compound, space group, case, expt., functional, average volume per atom [Å³/atom]
Ga2 In1 O6 Sc1, "Cm, monoclinic", -, -, PBEsol, 12.1
Ga1 Se1 Te1 Tl1, "R3m, rhombohedral", -, -, PBE+D3(BJ), 30.0
K1 La1 O6 Ti1 Zr1, "I-4, tetragonal", +3% biaxial strain in the (001) plane, -, PBEsol, 13.2
K1 Mg1 P1, "P4/nmm, tetragonal", -, -, PET-OMat-S (machine-learned potential), 25.4
Hf2 N2 O1, "Cm, monoclinic", -, -, PBEsol, 11.6
HfPtSe4, P2/m, +1% biaxial strain in the (100) plane, -, r2SCAN+D3(BJ), 23.7
O8 Rb3 Ta1, "I-42m, tetragonal", +1.2% uniaxial strain along [100], unstrained O8 Rb3 Ta1 (I-42m): volume 16.76 Å³/atom (diffraction), LDA, 15.3
Al2 Au2 Th1, "P4/nmm, tetragonal", +0.75% biaxial strain in the (110) plane, -, r²SCAN, 20.3
Rb2S, Pnma, -, Rb2S (Fm-3m): volume 37.31 Å³/atom (diffraction), PBEsol, 34.1
ordered GaSb0.4As0.6, "I-4m2, tetragonal", -, -, PET-MAD-S 1.6 (machine-learned potential), 25.2
As1 Ba2 Br2 Cs1, "P-6m2, hexagonal", -1.5% biaxial strain in the (0001) plane, -, PBE, 41.2
Pt2 S8 Sn1 Zr1, "C2/m, monoclinic", -, -, PBE, 22.4